* rhombohedral In$_{2}$Pd$_{4}$MgY (#166): r2SCAN meta-GGA wavelength of the reflectance dip 420 nm, reflectivity at the bottom of the spectral dip 35 %
* triclinic AuTeBr$_{8}$ (#2): HSE06 hybrid DFT theoretical band-gap energy 1.82 eV
* tetragonal Al$_{3}$AgSc$_{12}$ (#123): r2SCAN meta-GGA number of interstitial electrons per formula unit 1.73
* EuCd2Sb2 (P-3m1): r2SCAN+rVV10 saturation magnetisation μ_0M_s 0.56 T, spin polarisation at the Fermi level 70 %; vs measured: saturation moment per atom 1.4 μB (trigonal, single crystal, in a saturating field, 2 K, isothermal magnetisation)